Calculated properties

- HfS2, nanosheet, uniaxial strain εxx = +2%, x ∥ shortest lattice vector: RPBE calculated band gap 1.46 eV
- HfZrTi2Se8 (Pmm2), +2% biaxial strain in the (001) plane: DFT-PBEsol calculated band gap 0.00 eV
- InGaCdO4 (#160): HSEsol calculated band gap 1.98 eV
- stishovite (SiO2) (P42/mnm): DFT-PBEsol calculated band gap 5.35 eV [measured: optical gap 8.75 eV (single crystal, 290 K, optical absorption threshold)]
- Li2TaAsO6 (#146), (0001) biaxial strain, ε = +1.2%: HSE06@PBE calculated band gap 4.31 eV
- SnHfSiO6 (#3), (001) biaxial strain, ε = +2%: DFT-PBE calculated band gap 3.22 eV
- In4Ga3As7 (#160), R3m site ordering, fraction of unlike pairs = 43%: DFT-r2SCAN calculated band gap 0.00 eV
- Fe3Co3Mg2C2 (P4mm): DFT-PBE calculated band gap 0.00 eV
- GaAl3Sb4 (#160), (0001) biaxial strain, ε = +0.75%: DFT-PBE calculated band gap 0.34 eV
- MgSnO2 (#99): DFT (LDA) calculated band gap 1.44 eV
- Ga2TeSe (P-6m2), -2% uniaxial strain along [1-100]: PBE+D3(BJ) calculated band gap 0.27 eV [measured: GaTe0.5Se0.5 (alloy, monoclinic, C2/m): band gap 1.8 eV (nanostructure, photoluminescence)]
- alpha-Mg3Sb2: GW (G0W0 from PBEsol) calculated band gap 0.56 eV [measured: band gap 0.82 eV (α, 298 K)]